When InAg6Al (No. 123) is calculated with r2SCAN, the volume per atom is 17.5 Å³/atom.

We ran HSE06 on La6InAgZn4 (No. 139) (ε_[001] = +2.4%, uniaxial) and found that its density of states N(E) averaged over approximately EF ± 0.4 eV is 0.809 states/eV per atom.

We ran LDA on AlGaN2 (R3m) (-1.6% biaxial strain in the (0001) plane) and found that its ΔE vs. the undeformed cell is 9.104 meV/atom and its ⟨σ∥⟩ (tension positive) is -8.312 GPa.

We ran r2SCAN on Zr4Cu3PdAl4 (No. 10) and found that its Cu–neighbour distance averaged over the 6 closest atoms is 2.588 Å and its Pd–neighbour distance averaged over the 6 closest atoms is 2.600 Å.

When Ta3NbAs4O4 (No. 1) is calculated with HSE06, the theoretical VBM–CBM gap is 0.00 eV.

We ran r²SCAN+rVV10 on SrAgIn (Imm2) (-2.25% biaxial strain in the (001) plane, other dimensions held) and found that its density of states N(E) averaged over approximately EF ± 0.2 eV is 0.527 states/eV per atom, its ΔE vs. the undeformed cell is 9.679 meV/atom and its ⟨σ∥⟩ (tension positive) is -2.683 GPa.

We ran HSE06 on MgZnCdS3 (P1) and found that its theoretical VBM–CBM gap is 3.17 eV.

We ran PET-OMAD-S (machine-learned potential) on CaTa2O6 (No. 162) and found that its c44 is 43.61 GPa, its νH is 0.295, its speed of sound (longitudinal, polycrystalline) is 5.056 km s⁻¹, its transverse wave speed cT in a polycrystalline solid is 2.727 km s⁻¹ and its Debye temperature (elastic) is 383.8 K.

When RbLi2SbBr6 (R-3) is calculated with HSE06, the min. optical phonon freq. at Γ (imag. as negative) is 37.64 cm^-1.

When ZnAl2HfN4 (No. 121) is calculated with RPA@r²SCAN, the ΔHf is -1.23 eV/atom.

When V6GeSn5 (P3m1) is calculated with r²SCAN+rVV10 (remark: doubtful: the run may have ended in a false, metastable or unconverged electronic or spin state), the net spin moment is 0.37 μB/atom.

When Cr2Ga (No. 139) is calculated with PBEsol, the Debye temperature (elastic) is 527.6 K.

When Ba3Mg2 (No. 164) is calculated with PET-OMAD-S (machine-learned potential), the ΔHf is 0.01 eV/atom.

When BaMgOPo (No. 186) (biaxial ε∥ = +3%, (0001) plane) is calculated with r2SCAN (remark: without LO-TO splitting), the highest Γ-point phonon frequency is 632 cm^-1.

We ran PBEsol on hexagonal CdTe and found that its volume per atom is 34.2 Å³/atom. Experimentally, CdTe (F-43m) has a volume of 34.01 Å³/atom (diffraction).

When K2LiScI3Br3 (No. 8) is calculated with PET-OMat-S (machine-learned potential), the ΔHf is -1.64 eV/atom.

When MgLa2TlN (No. 123) is calculated with HISS, the density of states N(E) averaged over approximately EF ± 0.4 eV is 0.212 states/eV per atom.

When InGa4P2Sb3 (No. 160) (4 GPa) is calculated with PET-OMat-S (machine-learned potential), the volume per atom is 25.6 Å³/atom.

When Mg2BeHgZn2TeS5 (No. 1) is calculated with PET-OMAD-S (machine-learned potential), the ΔHf is -0.86 eV/atom.

When 1T-NbSe2 (ε_[1-100] = +0.75%, uniaxial) is calculated with optPBE-vdW, the min. optical phonon freq. at Γ (imag. as negative) is 142.4 cm^-1.

When Zn2SiO4-III (Pnma) is calculated with HSE06+BSE, the real part of the complex refractive index at 589 nm with excitonic effects is 1.790. When Zn2SiO4 (willemite) is measured, the refractive index is 1.691 (natural mineral).

We ran r2SCAN on NbVW (No. 164) (sheared by +1.8% between the [0001] and [1-100] axes) and found that its min. optical phonon freq. at Γ (imag. as negative) is 134.1 cm^-1.

When MgZn3Se4 (No. 156) is calculated with LDA, the volume per atom is 22.8 Å³/atom.

When Zr3MnO (No. 221) (ε_[110] = -2%, uniaxial) is calculated with HSE06, the min. optical phonon freq. at Γ (imag. as negative) is 154.8 cm^-1.